First-principles data

MoPd₄Rh [P2/m, no. 10] by r2SCAN meta-GGA => magnetisation 0.013 T, spin polarisation at Fermi level -1 %
Fe₂NiPd₉ [P4/mmm, no. 123] by r2SCAN meta-GGA => magnetisation 0.74 T, spin polarisation at Fermi level -62 %
Co₂GaMn [P4/mmm, no. 123] by r2SCAN meta-GGA => magnetisation 1.12 T, spin polarisation at Fermi level 3 %; vs expt.: Co2GaMn (L21 full Heusler (Cu2MnAl type), Fm-3m): saturation moment per atom = 1.012 μB (magnetometry)
MnPd₅Sn₃ [P6₃/mcm, no. 193] by r2SCAN meta-GGA => magnetisation 0.31 T, spin polarisation at Fermi level -5 %
Co₉Se₈ [Fm-3m, no. 225] by r2SCAN meta-GGA => magnetisation 0.023 T, spin polarisation at Fermi level 18 %
AmHP4O12 [P-1] by r2SCAN meta-GGA => magnetisation 0.30 T
Ag₃RuY₁₀ [P6₃/mmc, no. 194] by r2SCAN meta-GGA => magnetisation 0.020 T, spin polarisation at Fermi level -7 %
Sr2Ru2O7 [Fd-3m] by r2SCAN meta-GGA => magnetisation 0.014 T, spin polarisation at Fermi level -61 %
WP3O9 [Cc] by r2SCAN+U => magnetisation 0.20 T
Bi₂FeY₆ [P-62m, no. 189] by r2SCAN+rVV10 => magnetisation 0.021 T, spin polarisation at Fermi level -3 %
LaHfAu2Ga2 [P-6m2] by r2SCAN meta-GGA => magnetisation 0.069 T, spin polarisation at Fermi level 18 %
CdCl₆CrRb₂ [I4/mmm, no. 139] by r2SCAN+U+rVV10 => magnetisation 0.18 T
F₆FeMgNa [P321, no. 150] by r2SCAN+U => magnetisation 0.53 T
Cu3GaCr8Se16 [R3m] by r2SCAN meta-GGA => magnetisation 0.46 T, spin polarisation at Fermi level 65 %
FeNi₄Pt [C2/m, no. 12] by r2SCAN meta-GGA => magnetisation 1.06 T, spin polarisation at Fermi level -51 %
C₄NbZr₄ [I4/m, no. 87] by r2SCAN meta-GGA => magnetisation 0.027 T, spin polarisation at Fermi level 5 %